Simulation summary

gamma-indium(II) selenide in R3m / PET-OMATPES (a learned potential that was trained on r2SCAN), at its own relaxed structure and not DFT's / ΔH_f -0.68 eV per atom [expt.: formation enthalpy -118 kJ/mol (at 298 K)]
rock-salt baria / HSEsol / isotropic modulus of rigidity 39.5 GPa / Young's modulus (isotropic average) 102 GPa / isotropic Poisson's ratio 0.294 / second-order elastic constant C11 142 GPa / second-order elastic constant C12 52.7 GPa / second-order elastic constant C13 52.7 GPa [expt.: shear modulus 35.55 GPa (rock salt, single crystal, 298 K, Hill average from single-crystal constants, ultrasonic pulse), Poisson's ratio 0.297 (isotropic average of measured elastic constants), C11 122 GPa (cubic, single crystal, 298 K), C12 50 GPa (experimental value quoted from Madelung's handbook)]
LuN in Fm-3m / HSEsol / calculated E_g (direct) 1.45 eV [expt.: smallest direct gap 1.55 eV (optical absorption edge)]
zinc-blende boron monophosphide in F-43m / vdW-DF3-opt2 / calculated E_g (direct) 3.44 eV [expt.: BP (F-43m): smallest direct gap 4.25 eV (film, photo- and electroreflectance)]
disodium telluride (Na2Te) in Fm-3m / rVV10 / ΔH_f -0.95 eV per atom [expt.: formation enthalpy -84 kcal/mol (298 K)]
weissbergite (TlSbS2) in P-1 / r²SCAN / calculated band gap E_g 1.72 eV [expt.: band gap 1.56 eV (300 K, indirect, reflectivity)]
NaCl-type ytterbium(II) telluride / PBE+D3 / cell parameter a 6.181 angstrom [expt.: a = 6.34 Å (NaCl type)]
rock-salt lanthanum mononitride / revTPSS / cell parameter a 5.294 angstrom [expt.: a = 5.286 Å (rock salt)]
KAg2SbS4 in I-42m / GGA-PBEsol / calculated band gap E_g 0.34 eV
α-dirhodium trioxide / r2SCAN0 / atomic volume 10.3 Å3/atom
chalcostibite CuSbS2 in Pnma / r2SCANh / calculated E_g (direct) 1.54 eV [expt.: smallest direct gap 1.6 eV (300 K, optical absorption)]
rhombohedral LaAlO3 in R-3c / r2SCANh / ΔH_f -3.65 eV per atom [expt.: formation enthalpy -1801.6 kJ/mol, or -3.7345 eV/atom (perovskite, 298 K)]